Calculated properties

Compound & Symmetry & Method & Remark & Result & lab value \\
\hline
trigonal CuNiRu & P3m1 & DFT (PBEsol) & - & out-of-plane (c-axis) ρλ product 9.000 10⁻¹⁶ Ω m² & - \\
B4N3As & Amm2 & GFN1-xTB (tight binding) & doubtful: it relaxed to a cell whose proportions differ from the given one's by over 8% & near-Fermi-level density of states (DOS, window half-width ≈ 0.4 eV) 0.105 states/eV per atom & - \\
vacancy-ordered double perovskite Cl6Rb2Sn & - & r2SCAN+rVV10 & - & calculated direct band gap 2.999 eV & optical gap = 4.42 eV (powder, diffuse reflectance) \\
rhombohedral Ge2PbSi & R3m & DFT (PBEsol) & - & near-Fermi-level density of states (DOS, window half-width ≈ 0.2 eV) 0.147 states/eV per atom; mean magnitude of the group velocity on the Fermi surface 5.882 10⁵ m/s & - \\